Computed values

Formula  Space group  Case  Method  Remark  Result  expt.
Hg₂Zn₃CdS₂Se₄  P1  -  HSE  -  Debye temperature (elastic) 221.6 K  -
MgSb₂F₈  -  neutral F monovacancy (VF) (site 3 of 3) in a sheet, 33-atom supercell, elemental reference states  r2SCAN+D3(BJ)-ATM  -  formation energy 4.90 eV  -
TaNb12Sb3  Pmmm  neutral Nb vacancy (site 1 of 5), 32-atom cell, from the pure elements  PET-OMat-S (machine-learned potential)  -  formation energy 2.86 eV  -
Co₃Si₇  Im-3m  -  HSE  -  calculated width of the largest electronic gap close to EF 0.455 eV; calculated gap between the highest occupied and lowest unoccupied levels 0.455 eV  -
LiTiP₂O₇  P2₁  -  B3LYP  doubtful  calculated width of the largest electronic gap close to EF 3.280 eV  -
Pd₂B  Pnnm  Cu dopant on a Pd site (CuPd), 1 in every 16 substituted  HSE  -  N(E) within ~0.4 eV of EF 0.211 states/eV per atom  -
TaWIr₆  P-6m2  neutral H in an interstitial position (Hᵢ), 24-site supercell  HSE  -  N(E) within ~0.4 eV of EF 0.352 states/eV per atom  -
Cs₂SrZn₂S₄  C2/m  -  GGA-PBEsol  -  atomic volume 27.0 Å³ per atom  -
MgPd₅Te  P4/mmm  neutral Mg monovacancy (VMg), 28-site supercell  r2SCAN+SOC  -  N(E) within ~0.4 eV of EF 0.373 states/eV per atom  -
RbNbAsO₅Cl(100) slab  P4/nmm  film thickness 10.0 Å  HSE  -  calculated band gap 4.61 eV  -
Pb₂SeTe  Pmmn  neutral F in an interstitial position (Fᵢ), 32-site supercell  HSE  -  calculated width of the largest electronic gap close to EF 0.547 eV; calculated gap between the highest occupied and lowest unoccupied levels 0.000 eV  undoped PbSe0.5Te0.5 (alloy, Fm-3m): band gap 0.3 eV (300 K, optical gap)
Ti₂TaMoCo₈  Pmm2  Mg dopant on a Ti site (MgTi) (next to 12 Co, 2 Ta and 2 Ti), 1 in every 4 substituted  SevenNet-l3i5 (machine-learned potential)  -  substitution energy 1.27 eV  -